Computed values

Cu2 P2 Sn1 (space group I-42d, #122); PBEsol+D3(BJ); calculated band gap: 0.00 eV
Pt3 S4 Se4 Sn1 (space group P3m1, #156), at 1 GPa; rMS-RPBEl; calculated band gap: 0.00 eV
wurtzite CdSe (space group P6_3mc, #186), +1.2% uniaxial strain along [1-100]; LDA; calculated band gap: 0.29 eV; vs measured: unstrained CdSe (P63mc): band gap = 1.74 eV (300 K)
Be1 Mn1 Te2 (space group I-42d, #122); PBEsol+DMFT (remark: not the ground state); calculated band gap: 2.65 eV
C8H22N2O20 (space group P-1, #2), at 3 GPa; rVV10; calculated band gap: 3.09 eV; vs measured: C8H22N2O20 (P-1) at ambient pressure: optical gap = 4.01 eV
Au1 F6 V1 (space group R-3, #148), +3% uniaxial strain along [0001], other dimensions held; GW (G0W0 from PBEsol); calculated band gap: 2.58 eV
ordered ZnSn0.5Ge0.5N2 (space group Pmn2_1, #31), +1.5% biaxial strain in the (010) plane; DD-r²SCANH; calculated band gap: 1.84 eV
Hf2 Sn1 (space group I4/mmm, #139), +3% biaxial strain in the (001) plane, other dimensions held; r2SCAN; calculated band gap: 0.00 eV